compound, symmetry, case, functional, remark, result, lab value
Sc₂AlP₃, P6̄m2, at 10 gigapascals, r2SCAN, -, change in volume -8.126 %, -
AlCNi3, Pm-3m, -, LDA, -, formation energy -0.23 eV/atom, -
In₃GaO₆, R3, "(0001) biaxial strain, ε∥ = +3%, ε⊥ = 0", revTPSS, -, calculated smallest direct gap 0.884 eV, -
BaY₂Zr, P6̄m2, -, TPSS, doubtful, mean Fermi velocity 2.442 10⁵ m/s, -
WSSe, -, sheet, LAK, doubtful, ionization potential 5.22 eV, -
ε-InSe, P6̄m2, "(0001) biaxial strain, ε∥ = -2.4%, ε⊥ = 0", LDA, -, "energy relative to the unstrained cell 10.39 meV/atom; mean in-plane stress, positive in tension -2.591 GPa", -
TiNbB₂, P4/mmm, fixed TiNbC₂ cell, PBE, -, bulk modulus 302 GPa, -
NiVP₂O₈, P2₁/m, -, PBE+U, -, "calculated gap between filled and empty bands at the mesh's k-points, which can be wider than the band gap (0 if under 0.1 eV) 1.59 eV", -
HgZn₃S₂Se₂, Amm2, biaxially strained by +1% in the (010) plane, PBEsol, -, volume 22.4 Å³/atom, -
W₂P, I4₁/amd, -, revPBE, -, density of states within about 0.2 eV of the Fermi level 1.263 states/eV per atom, -
tetragonal PbTiO₃, -, biaxially strained by -1.6% in the (001) plane, PBE, doubtful: it relaxed to a cell whose proportions differ from the given one's by over 8%, calculated band gap 2.00 eV, -
Mn₂P₂S₃Se₃, Cm, biaxially strained by -0.5% in the (001) plane, rev-vdW-DF2, -, "largest spin moment on one atom 4.134 μB; energy relative to the unstrained cell 0.455 meV/atom; mean in-plane stress, positive in tension -0.601 GPa", "unstrained MnPS1.5Se1.5 (alloy, layered rhombohedral, MnPSe3 type, R-3): ordered moment 4.37 μB (for Mn, 15 K, neutron magnetic PDF)"
Pb₄FeRuTa₂O₁₂, I4/mmm, uniaxial strain ∥ [100]: -1%, PBEsol, -, lattice constant c 16.09 Å; density 10.07 g/cm³; mean distance to the nearest neighbour 2.111 Å; shortest distance from Pb to its first shell of neighbours 2.649 Å; longest distance from Pb to its first shell of neighbours 3.013 Å; mean transverse strain 0.350 %, -
Ge, P4₃2₁2, -, HSE06, "doubtful: the step to a band edge, which was taken from another method's bands, may not hold here", calculated smallest direct gap 0.749 eV, -
Sc₆FeSb₂, P6̄2m, biaxially strained by -2% in the (0001) plane, PBEsol, -, lattice constant a 7.410 Å; lattice constant c 3.914 Å; density 5.078 g/cm³; mean distance to the nearest neighbour 2.772 Å; shortest distance from Fe to its first shell of neighbours 2.601 Å; longest distance from Fe to its first shell of neighbours 2.601 Å, "unstrained Sc6FeSb2 (P-62m): a = 7.587, c = 3.937 Å (diffraction)"
Nb₄AsP₃, C2, -, PBE, -, lattice constant a 4.779 Å; lattice constant b 11.51 Å; lattice constant c 4.779 Å; density 6.816 g/cm³; mean distance to the nearest neighbour 2.549 Å, -
ZrS₂, -, "sheet, biaxial in-plane strain ε = +0.75%", PBEsol, -, lowest optical phonon at the zone centre (negative if imaginary) 156.6 cm⁻¹, -
antiperovskite Sc₃InC, Pm3̄m, -, SevenNet-l3i5 (machine-learned potential), -, volume 18.9 Å³/atom, -
ZnGeN₂, P2₁/c, uniaxial strain ∥ [100]: +1%, LDA, -, electron effective mass 0.22 m_e, -
TiNb2MoN4, P-3m1, "-1.5% biaxial strain in the (0001) plane, other dimensions held", PBEsol, -, mean distance to the nearest neighbour 2.155 Å; shortest distance from Nb to its first shell of neighbours 2.174 Å; longest distance from Nb to its first shell of neighbours 2.174 Å, -
SnReS₂Se₂, P3m1, -, r²SCAN+D3(BJ), -, density of states within about 0.4 eV of the Fermi level 0.375 states/eV per atom, -
Li6NCl3, I4/m, -, PBE, -, volume 15.8 Å³/atom, -
rutile MnF2, P42/mnm, -, mBJ, not the ground state, magnetic moment 1.67 μB/atom, -
Li₂TlAl, Fm3̄m, -, vdW-DF2, -, calculated band gap 0.00 eV, -
Ca₂Cr₂O₅, Pbam, -, LDA, not the ground state, largest spin moment on one atom 2.607 μB, -
TiSiC₂, R3m, -, PET-OMat-S+D3(BJ) (machine-learned potential), without LO-TO splitting, highest zone-center phonon 757 cm-1, -
Al₃GaAs₄, P4̄3m, -, PBEsol, -, lowest optical phonon at the zone centre (negative if imaginary) 79.07 cm⁻¹, -
alpha-GeTe, R3m, +1.5% biaxial strain in the (0001) plane, r²SCAN+SOC, -, calculated smallest direct gap 0.769 eV, -
W₂Hf₃C₅, I4̄m2, -, SCAN, "doubtful: the average over energy may be far from the value at the Fermi level itself, and can even change the other way", density of states within about 0.2 eV of the Fermi level 0.303 states/eV per atom, -
ScAlN₂, Cm, -, r²SCAN0, -, calculated smallest direct gap 4.907 eV, -
alpha-CdSO₄, -, uniaxial strain ∥ [001]: -1.5%, MACE-MPA-0 (machine-learned potential), -, volume 12.7 Å³/atom, unstrained CdSO4 (Pmn21): volume 12.12 Å³/atom (diffraction)
Zr₂Mo₂C₃Si, P6₃mc, uniaxial strain ∥ [11̄00]: -0.75%, PBEsol, -, "density of states within about 0.4 eV of the Fermi level 0.372 states/eV per atom; energy relative to the unstrained cell 0.741 meV/atom; uniaxial stress, positive in tension -2.440 GPa", -